Au₃B₂Ba [P6/mmm]
functional: DFT (PBEsol)
E_f: 0.1 eV atom⁻¹

In3Al3As5Sb [Cm]
functional: HSE06 hybrid DFT
remark: doubtful: it includes the strain energy of another functional's geometry
E_f: -0.4 eV atom⁻¹

Mg2ZnSn3O6 [Fmm2]
functional: r2SCAN meta-GGA
theoretical energy gap: 2.1 eV

Ge₉Si₇ [P3m1], +2.4% axial strain along [0001] at fixed cross-section
functional: AK13
theoretical energy gap: 1.0 eV

MgAg2SnSSe3 [Cm]
functional: PET-OMat-S (machine-learned potential)
average volume per atom: 27 Å³ per atom

inverse Heusler CoFe₂Ge
functional: HSE06 hybrid DFT
average volume per atom: 12 Å³ per atom

Cd₂S₇Zn₅ [R3m]
functional: DFT (PBEsol)
hole conductivity effective mass (directional harmonic mean): 0.520 m₀
GH: 27.51 GPa
Young's modulus (Voigt–Reuss–Hill average): 73.16 GPa
elastic constant C11: 107.8 GPa
elastic constant C12: 54.17 GPa

CN₂Nb₂Ti₂ [Imm2]
functional: r2SCAN meta-GGA
resistivity ρ at 300 K: 48 μΩ-cm

AuInMg [F-43m]
functional: DFT (PBEsol)
resistivity ρ at 300 K: 6 μΩ-cm

BrCs₂I₃Pb [Immm], (001) plane strained biaxially by -0.8%
functional: r2SCAN meta-GGA
remark: without LO-TO splitting
ω_max(Γ): 103 cm-1

Y5Ta2O12 [C2/m]
functional: DFT (PBEsol)
remark: doubtful: a missing or small moment may come from starting with too little spin, or none
density of states within about 0.4 eV of the Fermi energy: 0.064 states/eV per atom

CGeSn₂ [P-4m2]
functional: PET-OMat-S (machine-learned potential)
E_f: 0.6 eV atom⁻¹

VFe [Pm-3m]
functional: r2SCAN meta-GGA
remark: doubtful
net magnetization: 0.4 μ_B/atom
observed: saturation moment per atom = 0.49 μB (CuZn type, 0 K, ordered state)

alpha-Pt₂Si
functional: AM05
lowest Γ-point phonon frequency excluding acoustic modes (imaginary reported as negative): 139.0 cm-1

CaF₆Pd [Fm-3m]
functional: HSE06 hybrid DFT
remark: doubtful
conduction-band effective mass: 1.62 m₀

Al5P3As2 [R3m], -1.2% biaxial strain in the (0001) plane
functional: DFT (PBEsol)
strain-induced change in total energy: 3.526 meV/atom
average of the two in-plane principal stresses (tension taken as positive): -2.177 GPa

half-Heusler TiRhSb [F-43m]
functional: r2SCAN meta-GGA
density: 7.947 g/cm^3
average nearest-neighbor distance ⟨dNN⟩: 2.645 Å
a-axis lattice constant: 6.107 Å
mean distance between the antimony site and the 4 closest atoms: 2.645 Å
observed: a = 6.088 Å (MgAgAs type)

AlGa₂InS₆ [Cm]
functional: HSE06 hybrid DFT
theoretical energy gap: 2.3 eV

SrCaAuBi [F-43m]
functional: MACE-MPA-0 (machine-learned potential)
polycrystalline longitudinal sound velocity: 2.765 km/s
S-wave velocity of the polycrystalline material: 1.483 km/s
θD from the mean sound velocity: 158.8 K

AsGa₂In₃Sb₄ [R3m], -0.75% uniaxial strain parallel to [0001]
functional: HSE06 hybrid DFT
average volume per atom: 31 Å³ per atom

Ca₂MgO₄V [Cmmm]
functional: PET-OMat-S (machine-learned potential)
remark: not the ground state
bulk modulus K: 124 GPa

Ge₃Pd₃Ti₂W [Amm2]
functional: DFT-LDA
remark: doubtful: it includes the strain energy of another functional's geometry
E_f: -0.5 eV atom⁻¹

awaruite (FeNi₃), (001) plane strained biaxially by -1.2%
functional: r2SCAN+SOC
theoretical energy gap: 0.0 eV

CuN₂S₂Y₃ [P-4m2]
functional: DFT (PBEsol)
remark: without LO-TO splitting
ω_max(Γ): 507 cm-1

Mn3Si [Pm-3n]
functional: r2SCAN meta-GGA
remark: doubtful: the run may have ended in a false, metastable or unconverged electronic or spin state
density of states within about 0.2 eV of the Fermi energy: 0.724 states/eV per atom
spin polarisation of the electronic states near the Fermi level: 46.40 %
GH: 68.28 GPa
Young's modulus (Voigt–Reuss–Hill average): 189.9 GPa
elastic constant C11: 379.8 GPa
elastic constant C12: 245.0 GPa

Ga₄SeTe₅ [P1]
functional: r2SCAN meta-GGA
conduction-band effective mass: 0.28 m₀

CaP₂Zr [R-3m]
functional: r2SCAN meta-GGA
bulk modulus K: 86 GPa

CaO₂ [C2/c], +2% uniaxial strain parallel to [010]
functional: r2SCAN+D4
theoretical energy gap: 3.7 eV

PtB [P63/mmc]
functional: SOGGA
remark: without LO-TO splitting
ω_max(Γ): 675 cm-1

hcp Al [P6₃/mmc]
functional: EAM (force field)
average volume per atom: 17 Å³ per atom
observed: Al (Fm-3m): volume = 16.60 Å³/atom (diffraction)

AgAuS2 [C2/m]
functional: r2SCAN+D3(BJ)
a-axis lattice constant: 7.523 Å
b: 3.521 Å
unit-cell parameter c: 6.600 Å
density: 7.659 g/cm^3
average nearest-neighbor distance ⟨dNN⟩: 2.393 Å
β (conventional cell): 113.8 °

As₄BaMg₂Sr₃ [Cm], +0.75% uniaxial strain parallel to [001]
functional: PET-OMat-S (machine-learned potential)
average volume per atom: 31 Å³ per atom